RuNiAl2 (P4/mmm)
functional: DFT (r2SCAN)
lowest optical phonon at the zone centre (negative if imaginary): 169.5 cm⁻¹

Cs2RbBiF6 (Fm-3m)
functional: DFT (PBE)
volume: 25 Å³ per atom
experiment: volume = 22.96 Å³/atom (diffraction)

La2TiFeO6 (P4/mmm), under 5 GPa
functional: DFT (PBEsol)
lattice constant a: 3.840 Å
lattice constant c: 7.546 Å
density: 7.127 g/cm³
mean distance to the nearest neighbour: 2.040 Å

ZrHf3Si4 (Pmm2)
functional: DFT (PBEsol)
density: 8.981 g/cm³
mean distance to the nearest neighbour: 2.721 Å
lattice constant a: 3.880 Å
lattice constant b: 7.652 Å
lattice constant c: 4.603 Å
mean distance from the Hf site to its 10 nearest neighbours: 2.886 Å